Computed values

crystal & space group & case & theory & remark & volume [A^3/atom] & experiment \\
\hline
orthorhombic CaPb$_{2}$Ti$_{3}$O$_{9}$ & Cmmm & at a pressure of 4.5 GPa & PET-OMat-S (machine-learned potential) & - & 12.0 & - \\
tetragonal Nb$_{8}$Mo & I4/mmm & - & vdW-DF3-opt2 & - & 17.5 & - \\
orthorhombic Cu$_{2}$ZnSiO$_{2}$Se$_{2}$ & Fmm2 & at a pressure of 8 GPa & DFT-PBEsol & - & 14.2 & - \\
orthorhombic C$_{4}$H$_{10}$N$_{2}$O$_{4}$ & P2$_{1}$2$_{1}$2$_{1}$ & - & r²SCAN+D3(BJ)-ATM & - & 7.8 & volume 8.11 Å³/atom (diffraction) \\
triclinic C$_{8}$H$_{12}$S$_{4}$ & P$\bar{1}$ & - & rVV10 & - & 10.9 & - \\
rhombohedral LaAlS$_{3}$ & R$\bar{3}$c & under uniaxial strain of +1.5% in the [1$\bar{1}$00] direction & DFT-PBEsol & - & 20.0 & - \\
La2Pd3CuGa4 & P-4m2 & - & PET-OMAD-S (machine-learned potential) & doubtful: it relaxed to a cell whose proportions differ from the given one's by over 8% & 18.9 & - \\
triclinic Zr$_{8}$OsRu & P$\bar{1}$ & under uniaxial strain of +1.6% in the [001] direction & DFT-r2SCAN & - & 20.9 & - \\
orthorhombic ScNaSnS$_{4}$ & Imma & - & r²SCAN+D3(BJ)-ATM & - & 23.1 & - \\
LaPtGe2 & Cmcm & +1.2% uniaxial strain along [010] & DFT-r2SCAN & - & 21.2 & - \\
orthorhombic zirconium dichloride & Fmm2 & - & vdW-DF2 & - & 23.8 & ZrCl2 (R3m): volume 21.33 Å³/atom (diffraction) \\
CaCu2O3 & Cmmm & - & DFT-r2SCAN & - & 11.8 & - \\